Simulation summary

r²SCAN run on NScTi (space group Pnma), neutral titanium vacancy defect, 24-atom supercell, referenced to the pure elements finished: formation enthalpy = 2.90 eV
DFT-LDA run on wolframite-type nickel(II) molybdate, lead replacing nickel, substitution level 1/4 (remark: not the ground state) finished: calculated largest spacing between adjacent energy levels near the Fermi level = 0.208 eV, calculated energy separation between the highest filled and lowest empty states = 0.208 eV [experiment: undoped NiMoO4 (P2/c): band gap = 1.7 eV (polycrystal, 295 K, optical reflectance edge)]